| Compound | Symmetry | Case | lab value | Functional | Mean atomic volume [Å³/atom] |
|---|---|---|---|---|---|
| L12 TiRh3 | - | - | volume = 13.96 Å³/atom (diffraction) | GAM | 14 |
| In2AlP2As | I-4m2 | at 2 GPa | - | SG4 | 24 |
| K2TeO4 | I4/mmm | - | K2TeO4 (Pnma): volume = 18.52 Å³/atom (diffraction) | mBEEF | 15 |
| RuCu | P4/nmm | - | - | PET-OMAD-S (machine-learned potential) | 13 |
| Be2ZnSe3 | Cc | - | - | OFR2 | 19 |
| PbZn3Te4 | P-43m | - | - | MACE-MPA-0 (machine-learned potential) | 35 |
| CsTlCu2Cl4 | I222 | - | - | HSE06 | 33 |
| Na2LiAu3C6 | R32 | - | - | HSE06 | 20 |
| Ru2NiCu | R-3m | - | - | HISS | 12 |
| CdHgSeTe | Pm | uniaxially strained by -1.6% along [001] | - | MACE-MPA-0 (machine-learned potential) | 34 |
| VPd2 | Immm | uniaxially strained by -0.8% along [001] | unstrained VPd2 (Immm): volume = 14.18 Å³/atom (diffraction) | PBEsol | 14 |
| LuSc2S3 | P-3m1 | - | - | MS1 | 18 |
| PdNi2Ga | P4/mmm | -1.6% biaxial strain in the (110) plane | - | MS-PBEl | 12 |
| La4Y2O9 | P-3m1 | - | - | PBEsol | 15 |
| TaWB | Cmcm | - | - | r2SCAN+SOC | 13 |
| CdZn4Te5 | I-4m2 | - | - | Stillinger-Weber (force field) | 29 |
| NiAgIn4 | P4/mmm | - | - | r2SCAN+rVV10 | 21 |
| CaC2N2Se2 | C2/c | - | - | MACE-MPA-0+D3(BJ) (machine-learned potential) | 19 |
| Mo3SnS7Te | P3m1 | +0.5% uniaxial strain along [1-100] | - | HSE06+D3(BJ) | 18 |
| delta-AuSn | P63/mmc | - | volume = 22.35 Å³/atom (diffraction) | r2SCAN | 23 |
| Hg4Cu | I4/mmm | - | - | PBEsol | 20 |
| Ca2La2AlGa3Si4 | Cm | - | - | r2SCAN | 22 |
| Hf2ZrNbN4 | P3m1 | - | - | r2SCAN | 11 |
| MgAgAlTe3 | Cm | - | - | PBEsol | 31 |